[LDA] cubic LiZnN (F-43m): bulk modulus = 140 GPa
[MACE-MPA-0 (machine-learned potential)] rhombohedral RbO3Br (R3m) (remark: doubtful: it relaxed to a cell whose proportions differ from the given one's by over 8%): bulk modulus = 17 GPa
[GGA-PBEsol] rutile GeO2 (P42/mnm): bulk modulus = 230 GPa [lab value: bulk modulus = 265 GPa (rutile, single crystal, isothermal, K' assumed 4, diamond anvil cell XRD)]
[GGA-PBEsol] cubic TiTaCu2 (Fm-3m): bulk modulus = 176 GPa
[BLYP] KYO2 (R-3m): bulk modulus = 77 GPa
[PET-OMAD-S (machine-learned potential)] cubic Ca2Pb (Fm-3m): bulk modulus = 27 GPa
[r²SCAN] tetragonal WMo2Pt (P4/mmm): bulk modulus = 292 GPa
[PET-OMAD-S (machine-learned potential)] fluorite-type SrCl2, 1.5 GPa: bulk modulus = 45 GPa [lab value: SrCl2 (fluorite, Fm-3m) at ambient pressure: bulk modulus = 37.04 GPa (single crystal, 300 K, isothermal, resonance)]
[GGA-PBEsol] tetragonal NiCuAl2 (P4/mmm): bulk modulus = 153 GPa
[PET-MAD-S 1.6 (machine-learned potential)] hexagonal NaIn2 (P6_3/mmc): bulk modulus = 32 GPa
[PET-OMAD-S (machine-learned potential)] InBNAs (R3m): bulk modulus = 116 GPa
[GGA-PBEsol] trigonal In2AlN3 (P-3m1): bulk modulus = 201 GPa
[GGA-PBE] tetragonal PdAuSn (I4/mmm): bulk modulus = 105 GPa
[PET-OMAD-S (machine-learned potential)] cadmium dolomite (Cd0.5Mg0.5CO3): bulk modulus = 106 GPa
[GGA-PBEsol] cubic Ca3SbCl3 (Pm-3m): bulk modulus = 35 GPa
[GGA-PBEsol] rhombohedral RbLuTe2 (R-3m): bulk modulus = 31 GPa
[GGA-PBEsol] rhombohedral BaCO3 (R3m): bulk modulus = 48 GPa [lab value: BaCO3 (witherite, Pnma): bulk modulus = 50 GPa (diamond-anvil direct volume measurement)]
[PET-OMAD-S (machine-learned potential)] InAl2As2Sb (I-4m2): bulk modulus = 57 GPa
[PET-OMAD-S (machine-learned potential)] rhombohedral CdGeN2 (R3m): bulk modulus = 127 GPa
[GGA-PBEsol] hcp Li (P6_3/mmc): bulk modulus = 14 GPa [lab value: Li (bcc, Im-3m): bulk modulus = 11.8 GPa]
[GGA-PBEsol] half-Heusler LiInGe (F-43m): bulk modulus = 48 GPa
[GGA-PBEsol] epsilon-ZrH2 (I4/mmm), 15 GPa: bulk modulus = 195 GPa [lab value: ZrH2 (I4/mmm) at ambient pressure: bulk modulus = 125 GPa]
[PET-MAD-S 1.6 (machine-learned potential)] tetragonal VWC (I-4m2): bulk modulus = 252 GPa
[GGA-PBE] rocksalt ZnO (Fm-3m): bulk modulus = 167 GPa [lab value: bulk modulus = 202.5 GPa (powder, 300 K, high-pressure X-ray diffraction)]